[DFT-LDA] Zr3CN2 (C2/m, no. 12) (remark: doubtful: it includes the strain energy of another functional's geometry): ΔE relative to the C2/m ordered structure (50% unlike pairs) = -2.932 meV/atom
[GGA-PBEsol] rhombohedral perovskite KNbO3, +2% uniaxial deformation along [11-20]: lattice parameter along the a axis = 5.657 Å, c = 6.927 Å, volumetric mass density = 4.611 g/cm3, average nearest-neighbor distance = 2.067 Å, shortest bond length from Nb to its first coordination sphere = 1.881 Å, longest center-to-vertex distance in the Nb coordination polyhedron = 2.178 Å; vs expt.: unstrained KNbO3 (Amm2): density 4.59 g/cm³ (298 K)
[DFT-LDA] chalcopyrite CuInSe2 (I-42d), at 1 GPa: average volume per atom = 23.3 Å³ per atom; vs expt.: CuInSe2 (I-42d) at ambient pressure: volume 24.30 Å³/atom (293 K, diffraction)
[rev-vdW-DF2] PbMoSe4 (lead molybdenum selenide) (P3m1, no. 156), constrained to the SnMoSe4 lattice: mean density of states in a window of roughly ±0.2 eV centred on EF = 0.736 states/eV per atom